compound & symmetry & system & method & remark & result & measured \\
\hline
InCuTe$_{2}$ & No. 122 & - & DFT (PBE) & - & theoretical ε(lowest unoccupied) − ε(highest occupied) 0.000 eV & - \\
SnSiSe$_{4}$ & - & two-dimensional structure & PW91 & doubtful & work function 5.66 eV & - \\
W$_{2}$Ta & No. 69 & neutral Ta on the W site, 36-atom cell & DFT (r2SCAN) & - & mean radial shift ⟨Δr⟩ of the defect's first neighbours (negative if inward) 0.012 Å; maximum atomic displacement in the host lattice 0.024 Å & - \\
Hg$_{5}$CdTe$_{6}$ & No. 1 & neutral Hg monovacancy (site 1 of 3), 24-atom cell, from the pure elements & DFT (PBEsol) & - & formation enthalpy 1.38 eV & - \\
In$_{3}$P$_{2}$As & No. 156 & (11-20) facet, 6.3 Å film & DFT-LDA & - & theoretical minimum direct band gap 0.736 eV & - \\
Al$_{4}$CuIrRu$_{2}$ & No. 47 & - & DFT (PBE) & - & DOS within ~0.4 eV of E$_{F}$ 0.293 states/eV per atom & - \\
β-Si3N4 & P63/m & C substituting for N (site 1 of 2), 1 in 24 & PBE+D4 & - & total spin magnetic moment of the cell 1 Bohr magnetons; maximum local spin moment 0.356 Bohr magnetons & - \\
CoFeB$_{2}$ & No. 31 & - & WC & - & total magnetic moment per atom 0.29 μ_B/atom & - \\
ZnSnAsSb & R3m & (11-20) surface, 8.5 Å film & BLYP & doubtful: it includes the strain energy of another functional's geometry & surface energy per unit area 0.27 J m⁻² & - \\
TiZrS$_{3}$Se & No. 156 & Sb-on-S substitution (site 3 of 3), 1 in 12 & HSEsol & doubtful: the step to a band edge, which was taken from another method's bands, may not hold here & theoretical ε(lowest unoccupied) − ε(highest occupied) 0.000 eV & - \\
AgCaP & No. 189 & - & DFT (r2SCAN) & doubtful: it includes the strain energy of another functional's geometry & E$_{f}$ -0.86 eV atom⁻¹ & - \\
ZnMg$_{5}$O$_{6}$ & No. 65 & Sb-on-Mg substitution (site 2 of 3), 1 in 10 & PET-MAD-S 1.6 (machine-learned potential) & - & ΔE$_{sub}$ 8.27 eV & - \\
NbHfN$_{2}$ & No. 164 & (11-20) facet, 7.5 Å film & DFT-LDA & - & average nearest-neighbour interatomic distance 2.104 Å; slab thickness between the outermost nuclei 6.071 Å; smallest interatomic separation 1.994 Å & - \\
Bi$_{2}$MnCa & No. 129 & (100) facet, 6.8 Å film & DFT (PBEsol) & not the ground state & total magnetic moment per atom 0.60 μ_B/atom & - \\
rock-salt PbTe & No. 225 & As-on-Te substitution, 1 in 16 & rev-vdW-DF2 & doubtful & ΔE$_{sub}$ 1.32 eV & - \\
ZrHfS$_{3}$Te & No. 8 & two-dimensional structure, 2 layers & DFT-LDA & - & DOS within ~0.2 eV of E$_{F}$ 0.121 states/eV per atom & - \\
MoWS$_{3}$Te & No. 156 & P-on-S substitution (site 2 of 3), under +3% of biaxial strain in the (0001) plane (on the ordered crystal's own axes), 1 in 12 & PBE+D3(BJ) & - & ΔE$_{sub}$ 1.36 eV & - \\
AlCuAsI & No. 160 & - & PBE+D4 & - & DOS within ~0.2 eV of E$_{F}$ 0.357 states/eV per atom; Fermi-surface average of v$_{F}$ 7.250 10⁵ m/s & - \\
Si2GeSn & P-4m2 & - & DFT (r2SCAN) & - & cell parameter a 4.082 Å; unit-cell parameter c 5.800 Å & - \\
β-MnNi & - & (110) facet, 6.1 Å film & DFT (PBEsol) & - & surface energy per unit area 2.04 J m⁻² & - \\
GaInSb$_{2}$ & No. 156 & - & DFT (PBEsol) & doubtful: it includes the strain energy of another functional's geometry & E$_{f}$ -0.07 eV atom⁻¹ & - \\
Zn$_{2}$SeS & No. 115 & I-on-S substitution, 1 in 8 & MACE-MPA-0 (machine-learned potential) & - & ΔE$_{sub}$ 0.89 eV & - \\
GaInZnTe$_{4}$ & No. 82 & - & DFT (PBE) & doubtful & static dielectric constant ε$_{0}$ 13.9 & - \\
BN & No. 187 & two-dimensional structure, 3 layers & rVV10 & - & average nearest-neighbour interatomic distance 1.455 Å; vertical distance between the top and bottom atoms 6.654 Å; mean interlayer distance 3.327 Å & - \\
TiHf$_{3}$C$_{4}$ & No. 65 & neutral Hf on the Ti site, 32-atom cell, from the pure elements & BLYP & doubtful: it includes the strain energy of another functional's geometry & formation enthalpy -0.13 eV & - \\
MgCdS2 & R3m & - & DFT (r2SCAN) & - & V/N 24.0 Å^3/atom & - \\
HfSSe & P3m1 & sheet, 2 layers & optB88-vdW & doubtful & CBM depth below vacuum 5.28 eV & - \\
W$_{2}$Si$_{3}$Ge & No. 38 & (010) facet, 6.9 Å film & DFT-LDA & - & work function 4.59 eV & - \\
monoclinic HfO$_{2}$ & No. 14 & neutral O monovacancy (4-fold site), 24-atom cell & HSE06@PBE & - & theoretical width of the largest electronic gap close to E$_{F}$ 3.007 eV; theoretical ε(lowest unoccupied) − ε(highest occupied) 2.312 eV & undoped HfO2 (P21/c): band gap 5.9 eV \\
CoPd & P-6m2 & - & PET-OMat-S (machine-learned potential) & - & V/N 13.4 Å^3/atom & - \\
PbGeSSe & Pmn21 & (100) surface, 8.1 Å film & hybrid DFT (HSE06) & - & CBM depth below vacuum 3.62 eV & - \\
GeBi2Te4 & R3m & sheet, 1 layer & rev-vdW-DF2 & doubtful & CBM depth below vacuum 5.04 eV & - \\